Computed values

r²SCAN run on WMoO₆ [Imma], -0.5% biaxial strain parallel to (100) finished: lattice constant a = 7.491 Å, lattice constant b = 7.450 Å, lattice constant c = 7.999 Å, density = 5.591 g/cm³, mean distance to the nearest neighbour = 1.810 Å, shortest distance from Mo to its first shell of neighbours = 1.720 Å
PBE+D3(BJ) run on MgHgI4 [P-4m2] finished: formation energy = -0.9 eV per atom
PBE+D3(BJ) run on As8Se9 [R-3m], on the lattice of As8Te9 (remark: doubtful) finished: density of states within about 0.4 eV of the Fermi level = 0.137 states/eV per atom
PBE+U run on GdNiGeSi2 [P2/m] finished: magnetic moment = 0.0 μB per atom
PBEsol run on 2H-AlN finished: bulk modulus = 202 GPa; vs lab value: bulk modulus = 220 GPa (wurtzite)
PET-OMat-S (machine-learned potential) run on NbCoCu [Imma], -2.4% uniaxial strain along [001] finished: energy relative to the unstrained cell = 3.824 meV/atom, uniaxial stress, positive in tension = -3.712 GPa
PBE run on Nb₂WVO₈ [Pmmm] (remark: doubtful: it includes the strain energy of another functional's geometry) finished: formation energy = -2.3 eV per atom
SevenNet-l3i5 (machine-learned potential) run on CdPtH6 [R-3] finished: formation energy = 0.1 eV per atom
HSE06@PBE run on forsterite (Mg2SiO4) [Pnma], at 4.5 GPa finished: calculated smallest direct gap = 6.871 eV; vs lab value: Mg2SiO4 (Pnma) at ambient pressure: optical gap = 8.4 eV (optical absorption and reflectivity)
HSE06@PBE run on ZnSn₃O₄ [P4mm] finished: calculated band gap = 1.5 eV
PW91 run on NbRu [P4/mmm] (remark: without LO-TO splitting) finished: highest zone-center phonon = 147 cm⁻¹
PET-OMAD-S+D3(BJ) (machine-learned potential) run on In₂PAs [P3m1] finished: lowest optical phonon at the zone centre (negative if imaginary) = 43.42 cm⁻¹